Simulation summary

Compound & Symmetry & System & Method & Remark & Result & measured \\
\hline
La3FeAl2O9 & P4/mmm & - & WC & doubtful & largest atomic spin magnetic moment 2.119 μB & - \\
NbW2ReS8 & P3m1 & - & PBE+D3(BJ) & doubtful & largest atomic spin magnetic moment 0.463 μB & - \\
CaAlMn$_2$Bi$_4$ & Pmm2 & on the lattice of CaMgMn2Bi4 & r2SCAN meta-GGA & - & largest atomic spin magnetic moment 3.972 μB & - \\
CeNO$_4$ & Cmcm & +3% uniaxial strain along [100], other dimensions held & GGA-PBE & - & largest atomic spin magnetic moment 0.581 μB; E$_{strain}$ 2.390 meV atom⁻¹; tension-positive uniaxial stress 1.831 GPa & - \\
CaMn$_2$Sb$_2$ & P$\bar{3}$m1 & at 2 GPa & GGA-PBE & - & largest atomic spin magnetic moment 3.755 μB & CaMn2Sb2 (P-3m1) at ambient pressure: ordered moment = 3.46 μB (for Mn, neutron diffraction) \\
gamma-LiV$_2$O$_5$ & - & - & GGA-PBEsol & doubtful: two programs disagree under PBEsol & largest atomic spin magnetic moment 0.799 μB & - \\
Ca2Cr2O5 & Pbam & +1% biaxial strain in the (001) plane & HSE06 hybrid DFT & not the ground state & largest atomic spin magnetic moment 2.834 μB & - \\
vanadium(IV) sulfide (VS$_2$) & - & freestanding sheet, +2% biaxial strain in its plane & PBEsol+U & - & largest atomic spin magnetic moment 1.233 μB; E$_{strain}$ 8.545 meV atom⁻¹; mean in-plane 2D stress (positive = tensile) 2.201 N/m & - \\
chromium trifluoride (CrF$_3$) & R$\bar{3}$c & - & GGA-PBEsol & - & largest atomic spin magnetic moment 2.718 μB & ordered moment = 3 μB (for Cr, 4.2 K) \\
Fe7PbO12 & C2/m & - & PBE+U & - & largest atomic spin magnetic moment 4.280 μB & - \\
EuCu$_5$In & R$\bar{3}$m & - & PBE+U & - & largest atomic spin magnetic moment 6.710 μB & - \\
Zr2Mn12As7 & P-6 & - & GGA-PBE & - & largest atomic spin magnetic moment 3.080 μB & - \\
Sr2MnO4 & I4/mmm & - & r2SCAN+rVV10 & - & largest atomic spin magnetic moment 2.725 μB & ordered moment = 2.42 μB (K2NiF4 type, for Mn, along c, neutron diffraction) \\
MnPtCo$_6$ & P4/mmm & +2.25% shear strain between [001] and [100] & GGA-PBEsol & not the ground state & largest atomic spin magnetic moment 2.354 μB; τ$_{shear}$ 3.204 GPa & - \\
Li$_5$V$_4$O$_8$ & F$\bar{4}$3m & - & PW91 & not the ground state & largest atomic spin magnetic moment 1.934 μB & - \\
MnNb2O6 & P42/mnm & +1.6% uniaxial strain along [110], other dimensions held & GGA-PBEsol & - & largest atomic spin magnetic moment 3.871 μB; E$_{strain}$ 2.973 meV atom⁻¹; tension-positive uniaxial stress 5.286 GPa & - \\
V3NiO4F4 & Ama2 & - & PBE+U & - & largest atomic spin magnetic moment 1.890 μB & - \\
Mn$_3$BN$_3$ & P4/mmm & - & HSE03 & - & largest atomic spin magnetic moment 3.530 μB & - \\
CsCo$_2$Ta$_3$O$_{10}$ & P4/mmm & - & r2SCAN meta-GGA & - & largest atomic spin magnetic moment 2.700 μB & - \\
MgFeClBr3 & - & sheet, +4% uniaxial strain in its plane, at right angles to a shortest lattice vector & HSEsol & - & largest atomic spin magnetic moment 3.621 μB & - \\
Fe2CoPtB2 & Fmm2 & - & DFT-LDA & - & largest atomic spin magnetic moment 1.674 μB & - \\
nickel gallium oxide (NiGa$_2$O$_4$) & R3m & +1.5% uniaxial strain along [0001] & GGA-PBE & - & largest atomic spin magnetic moment 1.488 μB; E$_{strain}$ 1.582 meV atom⁻¹; tension-positive uniaxial stress 3.385 GPa & - \\
Ca$_3$BiNiO$_6$ & C2/c & - & PBE+U & - & largest atomic spin magnetic moment 0.990 μB & - \\
Hf$_2$TiVO$_8$ & Cm & +1.2% biaxial strain in the (001) plane & GGA-PBEsol & - & largest atomic spin magnetic moment 0.960 μB; avg. in-plane stress (+ = tension) 3.165 GPa & - \\